formula  space group  system  theory  remark  result  experiment
Au₅NiBi  P4/mmm  -  HISS  -  bulk modulus 113 GPa  -
Cr3Si-type Nb₃Si  -  (111) biaxial strain, ε = -1.2%  DFT-r2SCAN  -  N(E) within ~0.2 eV of EF 1.238 states/eV per atom; strain energy 4.544 meV atom⁻¹; average of the two in-plane principal stresses (tension taken as positive) -3.653 GPa  -
NiAu3In  I4mm  at 20 GPa  vdW-DF3-opt1  -  N(E) within ~0.2 eV of EF 0.447 states/eV per atom  -
B2 VRu  Pm-3m  -  PET-OMat-S (machine-learned potential)  -  average volume per atom 14 Å³/atom  volume 13.37 Å³/atom (diffraction)
CsKNa₂Hg₄P₄  I4mm  -  DFT-PBEsol  -  average volume per atom 26 Å³/atom  -
C₁₀H₈N₂  P2₁/c  -  evGW0@r2SCAN  -  theoretical band gap 5.8 eV  -
Cr₂CdC  Cm  spiral order, spins rotating in 120° steps  DFT-PBEsol  doubtful  maximum spin magnetic moment on a single atom 0.000 μB  -
Ni₃Co₄Ga  P4/mmm  -  DFT-r2SCAN  -  N(E) within ~0.2 eV of EF 0.816 states/eV per atom; spin polarization near the Fermi level -69.54 %; maximum spin magnetic moment on a single atom 1.867 μB  -
CsNa₂AgO₂  I4/mmm  -  DFT-PBEsol  doubtful  electron band mass 0.51 mₑ  -
C₅H₈NO₃PS  P2₁/c  external pressure of 4.5 GPa  HSE06+D3(BJ)  -  theoretical Eg (direct) 3.781 eV; directional harmonic mean hole mass ⟨1/mh*⟩⁻¹ 3.298 mₑ  -
tin ditelluride  Fd3̄m  -  SevenNet-l3i5 (machine-learned potential)  -  aggregate compressional wave velocity VP 2.077 km s⁻¹; polycrystalline transverse sound velocity 1.021 km s⁻¹; θD^el 103.9 K  -
Co₈NiIr  P3m1  -  DFT-r2SCAN  -  theoretical band gap 0.0 eV  -